vdW-DF2 predicts that CoVSi in F-43m, cubic has an orientationally averaged effective hole mass (harmonic average) of 0.635 m0.
LDA predicts that Cs2Zn3ZrF12 in R-3m (+1.2% biaxial strain in the (0001) plane) has a theoretical bandgap of 3.63 eV.
WC predicts that A15 GaMo3 in Pm-3n, cubic (P = 1.5 GPa) has a N(E) within ~0.2 eV of EF of 0.467 states/eV per atom.
PBEsol+D3(BJ) gives CdMg4S4Te in R3m an average volume per atom of 24.5 A^3/atom.
LDA predicts that Al2Ga3InAs6 in P3m1, trigonal (+1% (11-20) biaxial strain, out-of-plane dimension fixed) (remark: doubtful: the gap is so narrow that the bands may be crossed or inverted) has a theoretical direct gap Eg,dir of 0.040 eV.
BKS (force field) predicts that SiO2 (silica) in C2, monoclinic (-1.5% (001) biaxial strain) has a strain energy per atom of 3.144 meV/atom and an avg. in-plane stress (+ = tension) of -1.896 GPa.
HSE06@PBE predicts that Zn5Mg3O8 in Pm, monoclinic has a theoretical bandgap of 3.39 eV.
PBEsol predicts that VAgK2Se4 in Fddd, orthorhombic (-2% (001) biaxial strain) has a strain energy per atom of 4.021 meV/atom and an avg. in-plane stress (+ = tension) of -1.170 GPa.
PBE gives Ga3YO6 in R3, rhombohedral (remark: doubtful) an orientationally averaged effective hole mass (harmonic average) of 2.873 m0.
PBEsol gives VTiGe2Si2 in F222, orthorhombic (using the TiTaGe2Si2 cell parameters) a N(E) within ~0.2 eV of EF of 0.389 states/eV per atom.
non-SCC DFTB (tight binding) predicts that 4H-silicon carbide (+0.75% (0001) biaxial strain) has an average volume per atom of 10.7 A^3/atom. Experiment gives unstrained SiC (51-layer polytype, R3m) a volume of 10.34 Å³/atom (diffraction).
GW (G₀W₀@PBE) predicts that ZnMgO2 in P3m1, trigonal (+3% (0001) biaxial strain) has a theoretical bandgap of 3.35 eV. As measured, Mg0.5Zn0.5O (alloy) has a band gap of 4.5 eV (film, metastable solid solution).